crystal	space group	case	experimental value	method	remark	result
AlGa₅Se₆	-	freestanding sheet, biaxially strained in plane by -0.75%	-	DFT (PBEsol)	doubtful	electron affinity 3.80 eV
MnTe	P6₃/mmc	(0001) biaxial strain, ε = -1.5%	unstrained MnTe (Fm-3m): volume = 26.73 Å³/atom (diffraction)	DFT (PBEsol)	-	V/N 20.7 Å3/atom
PbZnGeSe4	I-4	-	-	DFT (r2SCAN)	-	formation enthalpy -0.44 eV/atom
ordered Sc₀.₆In₀.₄N	R-3m	-	-	PET-OMat-S (machine-learned potential)	-	isotropic shear modulus μ (Hill approximation) 103.4 GPa; Young's modulus (Voigt–Reuss–Hill average) 259.8 GPa; C11 350.8 GPa; C12 104.0 GPa; C13 89.10 GPa; C33 332.6 GPa
ilmenite CdSnO3	R-3	+1.6% uniaxial strain along [0001]	-	DFT (PBEsol)	doubtful	directionally averaged hole effective mass (harmonic mean) 2.389 m₀
anti-NiAs-type NbN	-	-	volume = 10.55 Å³/atom (diffraction)	DFT (r2SCAN)	-	V/N 10.8 Å3/atom
Y₃Co₇B₂	P6₃/mmc	-	-	DFT (PBE)	-	V/N 13.1 Å3/atom
ordered NiSi₀.₇₅Ge₀.₂₅	Pm	-	-	PET-OMat-S (machine-learned potential)	-	lowest optical phonon frequency at Γ (imaginary shown as negative) 137.7 cm^-1